Simulation summary

Be3CS (space group P3m1), neutral O interstitial, under -1.2% of biaxial strain in the (0001) plane (on the ordered crystal's own axes), 35-atom cell
functional: revPBE+D3(BJ)
calculated widest gap near the Fermi level: 1.906 eV
calculated gap between filled and empty levels: 1.906 eV

Zn4SeTe3 (space group Amm2), neutral Te vacancy (V_Te) (site 2 of 2), 32-atom supercell
functional: PBEsol+D3(BJ)
calculated widest gap near the Fermi level: 0.731 eV
calculated gap between filled and empty levels: 0.731 eV

rhombohedral chromic chloride (space group R-3)
functional: HSE
calculated widest gap near the Fermi level: 3.829 eV
calculated gap between filled and empty levels: 3.829 eV
largest spin moment on one atom: 3.009 μB
measured: optical gap 1.76 eV (single crystal, low-temperature absorbance), ordered moment 2.86 μB (for Cr, at 5.5 K, by neutron diffraction, on a single crystal)

GaAl5Sb6 (gallium aluminum antimonide) (space group P3m1)
functional: r²SCAN
calculated widest gap near the Fermi level: 0.999 eV
calculated gap between filled and empty levels: 0.999 eV

WMoO6 (tungsten molybdenum oxide) (space group P4cc)
functional: HSE03
calculated widest gap near the Fermi level: 1.654 eV
calculated gap between filled and empty levels: 1.654 eV

MgZn4O5 (magnesium zinc oxide) (space group R3m), neutral O vacancy (V_O) (site 1 of 5), 30-atom supercell
functional: HSE06@PBE
calculated widest gap near the Fermi level: 1.436 eV
calculated gap between filled and empty levels: 1.436 eV
measured: Mg0.2Zn0.8O (wurtzite, P63mc): band gap 3.58 eV (film, 300 K, UV-Vis transmittance and reflectance)

NaLiTa2O6 (space group R3), K substituting for Na, 1 in 4
functional: r²SCAN
calculated widest gap near the Fermi level: 3.650 eV
calculated gap between filled and empty levels: 3.650 eV

TiSiC2 (space group P3m1), Zr at the Ti position (Zr_Ti) (site 1 of 2), on 1 of 8 sublattice sites
functional: GGA-PBE
calculated widest gap near the Fermi level: 0.978 eV
calculated gap between filled and empty levels: 0.978 eV